Calculated properties

When Li5Zn2P3 in #44 is calculated with LAK, the net magnetic moment μ is 0.0 μB per atom.
We ran r2SCAN on TlSe-type InTe and found that its cell volume per atom is 33 Å³/atom. In experiments on InTe (Fm-3m), the volume is 29.22 Å³/atom (diffraction).
We ran HSE06 on BaZrSe3 in #36 and found that its calculated band gap is 0.1 eV.
We ran r2SCANh on AgBS3 in #9 and found that its cell volume per atom is 20 Å³/atom.
When TaOs in #221 is calculated with PBE, the net magnetic moment μ is 0.0 μB per atom.
When BaLa2CoS5 in #140 is calculated with r2SCAN, the formation energy is -2.1 eV/atom.
We ran r2SCAN on Cs2CaBr4 in #139 and found that its r2SCAN electronic dielectric constant is 2.71.
We ran r2SCAN on delafossite CuTaN2 and found that its cell volume per atom is 12 Å³/atom. As measured, CuTaN2 (R-3m) has a volume of 12.38 Å³/atom (293 K, diffraction).
When Ac2ThO4I2 in #139 is calculated with r2SCAN+rVV10, the net magnetic moment μ is 0.0 μB per atom.
When InSnCl5 in #4 is calculated with HSEsol, the net magnetic moment μ is 0.0 μB per atom.
We ran r2SCAN on FeB-type HfSi and found that its density is 10.14 g/cc, its energy above the lowest-energy combination of other phases is -84 meV atom⁻¹, its cohesive energy Ec is 6.37 eV/atom and its density of states at the Fermi level is 0.19 per eV per atom. When HfSi (Pnma) is measured, the density is 10.28 g/cm³ (X-ray).
We ran r2SCAN on Cs2AuSn in #216 (treated as non-magnetic) and found that its cell volume per atom is 52 Å³/atom.
When TaOF3 in #82 is calculated with r2SCAN+rVV10, the cell volume per atom is 13 Å³/atom.
We ran r2SCAN+rVV10 on CsTlTe2 in #140 and found that its compression modulus is 18 GPa.
When BaTe2 in #15 is calculated with r2SCAN, the net magnetic moment μ is 0.0 μB per atom.
We ran r2SCAN+rVV10 on Pt2RhTe4 in #164 and found that its cell volume per atom is 22 Å³/atom.